1. SmSF (#129): GW (G0W0@r2SCAN) (remark: 4f levels left out) theoretical band gap 2.9 eV [lab value: band gap = 2.53 eV (optical absorption edge)]